First-principles data

Crystal	Space group	Case	expt.	Theory	V/N [Å^3/atom]
Fe2CoPt2Ir3	Pmm2	-1% biaxial strain in the (010) plane	-	CHGNet 0.3.0 (machine-learned potential)	14
Zn2CdMgO4	Amm2, No. 38	-	-	SevenNet-0 (machine-learned potential)	14
Li2V3WO8	C2/c	-	-	PBE+U	11
AlGaSc2N4	P4mm, No. 99	-	-	PET-MAD-S 1.6 (machine-learned potential)	10
SnZrSe4	P2/m, No. 10	-	-	optB88-vdW	27
Zr5Sn3O	P63/mcm	-	-	PET-OMAD-S (machine-learned potential)	19
CoNi2Cu4	Imm2	+2.25% uniaxial strain along [010]	-	MACE-MPA-0 (machine-learned potential)	12
caesium hexafluorobromate (CsBrF6)	R-3, No. 148	-	volume = 17.48 Å³/atom (diffraction)	DFT (PBEsol)	18
Co8Mn4Sm	I4/mmm, No. 139	-	-	DFT (PBE)	12
BST 50/50 (BaSrTi2O6)	Amm2, No. 38	+0.5% (010) biaxial strain	-	DFT (PBEsol)	12
InScO3	R3c, No. 161	-	-	DFT (PBEsol)	12
TaNbAsP	Imm2	-	-	DFT (PBEsol)	16
Cu	Fm-3m	-	volume = 11.60 Å³/atom (diffraction)	PBE+rVV10L	12
face-centered cubic tantalum metal	-	-	Ta (P-421m): volume = 18.44 Å³/atom (295 K, diffraction)	DFT (PBEsol)	18
Ga4SbAs3	P3m1, No. 156	-	-	PBE+D4	24
MnCr2Mg2O8	Pmn21, No. 31	-	-	PBE+U	11
Sn2InNbO6	Amm2	-	-	SevenNet-0 (machine-learned potential)	15
PbAuO2	P63/mmc, No. 194	-	-	DFT (PBEsol)	18
PbSiC2	P63mc, No. 186	-	-	DFT (LDA)	13
TaMoW2S8	P-6m2, No. 187	-	-	GFN1-xTB (tight binding)	17
Ga3P2N	Cmc21	+0.8% uniaxial strain along [001]	-	DFT (PBEsol)	17
Cd2MgTe3	P3m1, No. 156	uniaxially strained by +1.2% along [11-20]	-	MACE-MPA-0 (machine-learned potential)	36
PbAg2GeS4	Fmm2, No. 42	-	-	PET-MAD-S 1.6 (machine-learned potential)	24
WIn8SSe6	P3m1, No. 156	at p = 0.5 GPa	-	r2SCAN+rVV10	28
Cd3B2Ge3C2	P-6m2, No. 187	at p = 4.5 GPa	-	DFT (r2SCAN)	15
CuPt-ordered Ga2AsSb	R3m, No. 160	-	-	DFT (r2SCAN)	26
zinc germanium dinitride (ZnGeN2)	P3m1, No. 156	-	ZnGeN2 (Pna21): volume = 11.40 Å³/atom (diffraction)	SevenNet-l3i5 (machine-learned potential)	12
BaLiP	P-6m2, No. 187	-	-	PET-MAD-S 1.6 (machine-learned potential)	25
ilmenite-type MgSnO3	R-3	at 2.5 GPa	-	DFT (PBEsol)	11
strontium magnesium tungstate (Sr2MgWO6)	P4/mcc, No. 124	-	-	DFT (PBEsol)	12
Sn2GeTe3	P-3m1, No. 164	-	-	DFT (r2SCAN)	30
Fe3TeO6	R3, No. 146	uniaxially strained by +1.5% along [0001]	-	DFT (PBE)	11